{"compound": "BaAg2O4", "space_group": "P42/mmc, no. 131", "method": "r2SCAN+rVV10", "G [GPa]": 25.7, "modulus of elasticity [GPa]": 66.6}
{"compound": "K2Al2As2O7", "space_group": "Cm, no. 8", "method": "r2SCAN+rVV10", "G [GPa]": 17, "modulus of elasticity [GPa]": 43}
{"compound": "ReNiOs", "space_group": "Ama2, no. 40", "method": "DFT-r2SCAN", "G [GPa]": 163, "modulus of elasticity [GPa]": 425}
{"compound": "Be2Ga2O5", "space_group": "C2/c", "method": "DFT-r2SCAN", "G [GPa]": 104, "modulus of elasticity [GPa]": 267}
{"compound": "Li3PS4", "space_group": "P63mc, no. 186", "method": "DFT-r2SCAN", "G [GPa]": 13, "modulus of elasticity [GPa]": 35, "measured": "Li3PS4 (amorphous): Young's modulus = 17 GPa (75Li2S-25P2S5 glass, approximate, compression stress-strain curve)"}
{"compound": "RbScTiO4", "space_group": "R-3", "method": "r2SCAN+rVV10", "G [GPa]": 25, "modulus of elasticity [GPa]": 67}
{"compound": "EuIr6B4", "space_group": "P6/mmm, no. 191", "method": "DFT-r2SCAN", "G [GPa]": 123, "modulus of elasticity [GPa]": 315}
{"compound": "BaNiNpN3", "space_group": "Cmcm", "method": "DFT-r2SCAN", "G [GPa]": 55.8, "modulus of elasticity [GPa]": 144}
{"compound": "HfNbGaC", "space_group": "P3m1, no. 156", "method": "DFT-r2SCAN", "G [GPa]": 83.2, "modulus of elasticity [GPa]": 214}
{"compound": "La6UO12", "space_group": "R-3, no. 148", "method": "DFT-r2SCAN", "G [GPa]": 53, "modulus of elasticity [GPa]": 140}
{"compound": "Ti2ZnO", "space_group": "P63/mmc", "method": "DFT-PBE", "G [GPa]": 77, "modulus of elasticity [GPa]": 196}
{"compound": "Th(SO4)2", "space_group": "I-4m2, no. 119", "method": "DFT-r2SCAN", "G [GPa]": 28, "modulus of elasticity [GPa]": 77}
{"compound": "Ruddlesden–Popper Li2La2Ti3O10", "method": "DFT-r2SCAN", "G [GPa]": 80, "modulus of elasticity [GPa]": 199}
{"compound": "Mo2NH", "space_group": "Imma, no. 74", "method": "DFT-r2SCAN", "G [GPa]": 127, "modulus of elasticity [GPa]": 334}
{"compound": "MoSi2-type Hf2Cu", "space_group": "I4/mmm", "method": "DFT-PBE", "G [GPa]": 57, "modulus of elasticity [GPa]": 148}
{"compound": "W2Ni3As", "space_group": "P63/mmc", "method": "DFT-r2SCAN", "G [GPa]": 137, "modulus of elasticity [GPa]": 352}
{"compound": "Tl2PbHgTe4", "space_group": "C222, no. 21", "method": "r2SCAN+rVV10", "G [GPa]": 7, "modulus of elasticity [GPa]": 19}
{"compound": "ferroelectric LiNbO3", "method": "DFT-r2SCAN", "G [GPa]": 67.1, "modulus of elasticity [GPa]": 169, "measured": "shear modulus = 66.2 GPa (trigonal, single crystal, 293 K, Hill average of single-crystal constants, adiabatic, resonance), Young's modulus = 170 GPa"}
{"compound": "TlInSb2O8", "space_group": "C2", "method": "r2SCAN+rVV10", "G [GPa]": 55, "modulus of elasticity [GPa]": 148}
{"compound": "ω-Ti", "method": "DFT-r2SCAN", "G [GPa]": 70, "modulus of elasticity [GPa]": 177, "measured": "shear modulus = 60 GPa (polycrystal, resonant ultrasound), Young's modulus = 152 GPa (polycrystal, resonant ultrasound)"}
{"compound": "ZrReB", "space_group": "P-62m", "method": "DFT-r2SCAN", "G [GPa]": 118.1, "modulus of elasticity [GPa]": 304}
{"compound": "Hf2BeAl3", "space_group": "R-3m, no. 166", "method": "DFT-r2SCAN", "G [GPa]": 113.9, "modulus of elasticity [GPa]": 264}
{"compound": "CrCoPt2", "space_group": "P4/mmm, no. 123", "method": "DFT-r2SCAN", "G [GPa]": 111, "modulus of elasticity [GPa]": 282}
{"compound": "Sr2AlSbO6", "space_group": "Fm-3m", "method": "DFT-r2SCAN", "G [GPa]": 118, "modulus of elasticity [GPa]": 290}
{"compound": "NaNbN2", "space_group": "R-3m, no. 166", "method": "r2SCAN+rVV10", "G [GPa]": 106, "modulus of elasticity [GPa]": 257}
{"compound": "A15 V3Si", "space_group": "Pm-3n, no. 223", "method": "DFT-PBE", "G [GPa]": 50, "modulus of elasticity [GPa]": 139, "measured": "Young's modulus = 213 GPa (ultrasonic)"}
{"compound": "Cu3Tc4O12", "space_group": "Im-3, no. 204", "method": "DFT-r2SCAN", "G [GPa]": 105, "modulus of elasticity [GPa]": 274}
{"compound": "KCaRu4As4", "space_group": "P4/mmm, no. 123", "method": "DFT-r2SCAN", "G [GPa]": 41, "modulus of elasticity [GPa]": 101}
{"compound": "BaMg2P2", "space_group": "P-3m1, no. 164", "method": "DFT-r2SCAN", "G [GPa]": 41, "modulus of elasticity [GPa]": 98}
{"compound": "LiTa2MoH6", "space_group": "C2/m", "method": "DFT-r2SCAN", "G [GPa]": 44, "modulus of elasticity [GPa]": 121}
{"compound": "MoCrP", "space_group": "Pnma, no. 62", "method": "DFT-r2SCAN", "G [GPa]": 95, "modulus of elasticity [GPa]": 246}
{"compound": "KReO3", "space_group": "Pm-3m, no. 221", "method": "DFT-PBE", "G [GPa]": 117, "modulus of elasticity [GPa]": 296}